{"compound": "Ca2GaSi", "space_group": "Amm2", "system": "(010) surface, 4.4 Å film", "method": "r2SCAN", "work function φ [eV]": 2.1}
{"compound": "PtSn4(001) surface", "space_group": "P4/nbm, no. 125", "system": "film 11.2 angstroms in thickness", "method": "BEEF-vdW", "work function φ [eV]": 4.5, "measured": "PtSn4 (orthorhombic PtSn4, Ccce): work function 4.7 eV (film, (010) face, photoemission secondary electron cut-off)"}